Within PBE, monoclinic CaVCl₅ [#15] is found to have a volume of 24.7 Å³/atom.
D022 VNi₃ (at 1.5 GPa) was studied in LDA, where its volume equals 10.4 Å³/atom. When VNi3 (I4/mmm) at ambient pressure is measured, the volume is 11.14 Å³/atom (diffraction).
cubic CrCo₂Si [#225] was studied in PBEsol, where its volume equals 10.9 Å³/atom.
Within PBEsol, monoclinic TiTaAl₆ [#12] (-1% biaxial strain in the (001) plane) is found to have a volume of 15.4 Å³/atom.
rhombohedral ordered Mg₃P₀.₅As₁.₅ [#166] was studied in PBEsol, where its volume equals 22.9 Å³/atom.
Within MACE-MPA-0 (machine-learned potential), cubic MnGa₂O₄ [#227] is found to have a volume of 11.3 Å³/atom.
Within LDA, h-BN (-1.2% uniaxial strain along [11-20]) is found to have a volume of 8.5 Å³/atom. In experiments on unstrained BN (P63/mmc), the volume is 9.04 Å³/atom (diffraction).
monoclinic CoPdNi₂Si₈ [#8] was studied in PBEsol, where its volume equals 13.5 Å³/atom.